According to DFT (PBEsol), hexagonal Hf-Pt-Pd-Al compound Hf₃Pt₂PdAl₃ (P6̄2m) has a volume of 17.1 Å³ per atom.
At the HSE06+D3 level, monoclinic C₂H₄N₂Se₂ (P2₁/c) shows a volume of 13.9 Å³ per atom.
According to DFT (r2SCAN), FeIn2SnO6 (R-3) (no spin) has a volume of 11.5 Å³ per atom.
At the r2SCAN+D3(BJ)-ATM level, FeB-type titanium monosilicide shows a volume of 14.6 Å³ per atom.
At the MEAM (force field) level, Fe3Ni5 (R-3m) shows a volume of 11.3 Å³ per atom.
At the DFT (PBEsol) level, BaAl2SnO6 (P4/mmm) (at 12 GPa) shows a volume of 10.0 Å³ per atom.
At the DFT (r2SCAN) level, orthorhombic Ba-Ca-Pb compound BaCaPb₄ (Pnma) ((010) biaxial strain, ε = +1.5%) shows a volume of 34.6 Å³ per atom.
According to DFT (r2SCAN), monoclinic GaIn₅As₂Sb₄ (Cm) ((010) biaxial strain, ε = +0.5%) has a volume of 32.0 Å³ per atom.
According to TM, cubic Na₃N (trisodium nitride) (Pm3̄m) has a volume of 25.4 Å³ per atom. Measurements on it find a volume of 26.37 Å³/atom (293 K, diffraction).
At the HISS level, TlSe-type InGaSe2 (I4/mcm) (+1.6% uniaxial strain along [110]) shows a volume of 26.2 Å³ per atom.
At the DFT (r2SCAN) level, FeIr3 (Pm-3m) (-1.6% uniaxial strain along [001]) shows a volume of 13.8 Å³ per atom.
According to PET-OMat-S (machine-learned potential), Sn2Te3 (R-3m) has a volume of 33.2 Å³ per atom.